First-principles data

tetragonal SrZnIn₃ [I4mm] | r2SCAN+D3(BJ)+SOC | formation energy from the elements -0.43 eV/atom
tetragonal Zr₄RuAu [P4/mmm] | PBEsol | formation energy from the elements -0.43 eV/atom
monoclinic ordered Y₃Sc₀.₅In₀.₅N₄ [P2/m] | revTPSS | formation energy from the elements -1.57 eV/atom
orthorhombic Fe₂Co₃PtNi₂ [Pmm2] | PBEsol | formation energy from the elements -0.06 eV/atom
Ta2W2Cu [I4/mmm] | HSE06 | formation energy from the elements 0.08 eV/atom
Zr4NiPt3Ge4 [Pm] | SCAN (remark: doubtful: it includes the strain energy of another functional's geometry) | formation energy from the elements -1.14 eV/atom
Cd2HgSe3 [I4/mmm] | LDA (remark: doubtful: it includes the strain energy of another functional's geometry) | formation energy from the elements -0.32 eV/atom
triclinic CaTi₂O₅ [P1̄] | SCAN (remark: doubtful: it includes the strain energy of another functional's geometry) | formation energy from the elements -3.43 eV/atom
tetragonal NbMnGa [I4mm] | HSE06 (remark: doubtful: it includes the strain energy of another functional's geometry) | formation energy from the elements 0.15 eV/atom
orthorhombic Sc₆ZrTa [Pmm2] | AM05 (remark: doubtful: it includes the strain energy of another functional's geometry) | formation energy from the elements 0.09 eV/atom
tetragonal Sc₂CrCu₉ [P4/mmm] | PBEsol | formation energy from the elements 0.08 eV/atom
cubic BaYPd₄ [F4̄3m] | r²SCAN | formation energy from the elements -0.64 eV/atom
tetragonal La₂RhCd₄Ge₂ [I4/mmm] | PBEsol | formation energy from the elements -0.41 eV/atom
BaIrSn [P4/nmm] | BLYP (remark: doubtful: it includes the strain energy of another functional's geometry) | formation energy from the elements -0.41 eV/atom
cubic Ti₄Nb₄Ta₄CoCu₃ [P4̄3m] | HSE06 (remark: doubtful: the cells may be in different spin or electronic states, so their differences needn't come from the stated change) | formation energy from the elements 0.16 eV/atom
tetragonal Nb₅Ru [P4/mmm] | HSE06 (remark: doubtful: it includes the strain energy of another functional's geometry) | formation energy from the elements -0.21 eV/atom
monoclinic InSeF [C2/m] | SCAN+rVV10 | formation energy from the elements -1.55 eV/atom
tetragonal ordered Cd₀.₆Hg₀.₄S₀.₆Te₀.₄ [I4̄m2] | r²SCAN | formation energy from the elements -0.47 eV/atom
Li3TeS3F [R3m] | HSE06 | formation energy from the elements -1.30 eV/atom
rhombohedral copper(II) hexafluorozirconate [R3̄] | rev-vdW-DF2 | formation energy from the elements -2.96 eV/atom
LiIn3As2S2 [P-4m2] | PET-MAD-S 1.6 (machine-learned potential) | formation energy from the elements -0.75 eV/atom
rhombohedral PbZnSSe [R3m] | vdW-DF2 (remark: doubtful: it includes the strain energy of another functional's geometry) | formation energy from the elements -0.59 eV/atom
orthorhombic NiPtCuAl₃ [Pmm2] | optB88-vdW (remark: doubtful: it includes the strain energy of another functional's geometry) | formation energy from the elements -0.29 eV/atom
monoclinic Cu₅Sn [C2/m] | PBEsol | formation energy from the elements 0.01 eV/atom
Ca2PtSn [Cmc21] | r²SCAN | formation energy from the elements -0.88 eV/atom
monoclinic HfSn₂S₂Te₂Se₂ [C2/m] | rev-vdW-DF2 | formation energy from the elements -0.56 eV/atom
Sn2InN [R3m] | HSE06 (remark: doubtful: it includes the strain energy of another functional's geometry) | formation energy from the elements 0.37 eV/atom
orthorhombic PbCu₃O₂Se₂ [Fmm2] | SevenNet-l3i5 (machine-learned potential) | formation energy from the elements -0.37 eV/atom
rhombohedral Mn₂MoN [R3̄m] | PET-OMat-S (machine-learned potential) (remark: not the ground state) | formation energy from the elements -0.10 eV/atom
monoclinic ordered W₀.₂₅Mo₀.₇₅S₀.₂₅Se₁.₇₅ [Pm] | PET-MAD-S 1.6 (machine-learned potential) (remark: doubtful: it includes the strain energy of another functional's geometry) | formation energy from the elements -0.74 eV/atom
tetragonal magnesium antimonate [P4̄2₁m] | PBEsol | formation energy from the elements -1.75 eV/atom; vs measured: MgSb2O6 (bystromite (tetragonal), P42/mnm): formation enthalpy = -2.007 eV/atom (powder, 298.15 K, high-temperature oxide melt solution calorimetry)
orthorhombic ordered Hf₀.₂₅Zr₀.₅Ti₀.₂₅N [Fmmm] | PBEsol | formation energy from the elements -1.89 eV/atom